{"formula": "alpha-K₃NiO₂", "xc": "r²SCAN", "atomic volume [Å³/atom]": 20.8, "observed": "volume 21.34 Å³/atom (diffraction)"}
{"formula": "Ag₂CuRhO₄", "sg": "P2/m, #10", "xc": "r2SCAN+U", "atomic volume [Å³/atom]": 12.6}
{"formula": "ZnTcF6", "sg": "R-3", "xc": "r²SCAN", "atomic volume [Å³/atom]": 12.8}
{"formula": "Ni₂Pd₃Au", "sg": "P4/mmm, #123", "xc": "r²SCAN", "atomic volume [Å³/atom]": 14.0}
{"formula": "CaYCuTe3", "sg": "Cmcm", "xc": "r2SCAN+rVV10", "atomic volume [Å³/atom]": 28.1}
{"formula": "CsI₄", "sg": "P2₁/c, #14", "xc": "r2SCAN+rVV10", "atomic volume [Å³/atom]": 45.6}
{"formula": "MgCrF₅", "sg": "P2₁2₁2₁, #19", "xc": "r2SCAN+U", "atomic volume [Å³/atom]": 11.4}
{"formula": "La2BiF11", "sg": "Ibam", "xc": "r²SCAN", "atomic volume [Å³/atom]": 17.7}
{"formula": "CsAg₂CeCl₆", "sg": "R3̄, #148", "xc": "r2SCAN+U", "atomic volume [Å³/atom]": 34.7}
{"formula": "MnCo₂Al₄", "sg": "R3̄m, #166", "xc": "r²SCAN", "atomic volume [Å³/atom]": 13.2}
{"formula": "CaMnP₂", "sg": "P4/nmm, #129", "xc": "r²SCAN", "atomic volume [Å³/atom]": 18.8}
{"formula": "Ag6GaAl5", "sg": "C2/m", "xc": "r²SCAN", "atomic volume [Å³/atom]": 16.5}
{"formula": "CuMnSe2", "sg": "P-42m", "xc": "r²SCAN", "atomic volume [Å³/atom]": 22.4}
{"formula": "SrCoRhO6", "sg": "P1", "xc": "r2SCAN+U", "atomic volume [Å³/atom]": 13.0}
{"formula": "Y₃Ru₂", "sg": "P6₃/m, #176", "xc": "r²SCAN", "atomic volume [Å³/atom]": 23.7}
{"formula": "Na₂Cr₂AsSe₆", "sg": "C2/m, #12", "xc": "r²SCAN", "atomic volume [Å³/atom]": 22.8}
{"formula": "CsK₂MnCl₆", "sg": "P2₁/c, #14", "xc": "r2SCAN+U+rVV10", "atomic volume [Å³/atom]": 29.6}
{"formula": "NaGeSbO₅", "sg": "Pna2₁, #33", "xc": "r²SCAN", "atomic volume [Å³/atom]": 14.1, "observed": "volume 14.04 Å³/atom (diffraction)"}
{"formula": "Gd₅Bi₃", "sg": "Pnma, #62", "xc": "r2SCAN+rVV10", "atomic volume [Å³/atom]": 30.0}
{"formula": "La₂NiPt₃Al₄", "sg": "P4̄m2, #115", "xc": "r²SCAN", "atomic volume [Å³/atom]": 19.1}
{"formula": "Na2HfGe2O7", "sg": "P-1", "xc": "r²SCAN", "atomic volume [Å³/atom]": 13.3}
{"formula": "CaCu₂GaSi", "sg": "Imm2, #44", "xc": "r²SCAN", "atomic volume [Å³/atom]": 16.8}
{"formula": "Ca2ZrPt4Ge3", "sg": "P-4m2", "xc": "r²SCAN", "atomic volume [Å³/atom]": 19.2}
{"formula": "Rb₃CmP₂S₈", "sg": "P2₁, #4", "xc": "r2SCAN+rVV10", "atomic volume [Å³/atom]": 26.4}